At the HSE06 hybrid DFT level, Mg3Sr2O5 in Immm, no. 71 shows a computed energy band gap of 3.33 eV.

According to r2SCAN meta-GGA, Pd2Pt in Cmcm, no. 63 (lattice parameters set to PtNi2 values) has a computed energy band gap of 0.00 eV.

At the HSE06 hybrid DFT level, Co2BaAs2 in Fmmm, no. 69 shows a computed energy band gap of 0.00 eV. In experiments on Co2BaAs2 (I4/mmm), the band gap is 0 eV (metallic, no gap).

According to vdW-DF-cx, NbWMoSi6 in Fmm2 has a computed energy band gap of 0.00 eV.

At the mBEEF level, ordered Mg0.25Cd0.75S in R3m, no. 160 (under biaxial strain of -4.5% in the (10-10) plane) shows a computed energy band gap of 2.12 eV.

At the HISS level, NiTi2 in I4/mmm, no. 139 (under biaxial strain of -1.2% in the (001) plane) shows a computed energy band gap of 0.00 eV.

According to HSE12s, SnSrCs2Te4 in I-42m, no. 121 has a computed energy band gap of 2.14 eV.

At the HSE06 hybrid DFT level, SnY2La in P4mm, no. 99 shows a computed energy band gap of 0.00 eV.

At the HSE06 hybrid DFT level, ordered Cs1.5K0.5AuAs0.5P0.5 in Pm, no. 6 (under biaxial strain of +2% in the (001) plane) shows a computed energy band gap of 1.51 eV.

At the HISS level, ordered KYSe0.5S1.5 in Cm, no. 8 shows a computed energy band gap of 3.63 eV.

According to mTASK, PbZn2O4 in Cmmm, no. 65 has a computed energy band gap of 1.15 eV.

At the MS2 level, HgCaSe2 in R-3m, no. 166 shows a computed energy band gap of 0.96 eV.

According to r2SCAN meta-GGA, 9R perovskite barium metasilicate (under biaxial strain of +2.4% in the (11-20) plane) has a computed energy band gap of 3.95 eV.

At the r2SCAN+D3(BJ) level, AuLiCl2 in I-42d, no. 122 shows a computed energy band gap of 1.50 eV.

According to HSE06 hybrid DFT, RuZrCl6 in P31m, no. 157 has a computed energy band gap of 3.04 eV.

According to r2SCAN0, wurtzite BeO in P63mc has a computed energy band gap of 10.84 eV. In the lab, BeO (P63mc) shows a band gap of 10.59 eV (ground-state structure, not zinc-blende; at Γ).